Benchmark for C4H6O4Zn (P21/c)

Volume. Calculations give 9.93 Å³/atom with r²SCAN+rVV10. Measurements give 11.04 Å³/atom (293 K, diffraction).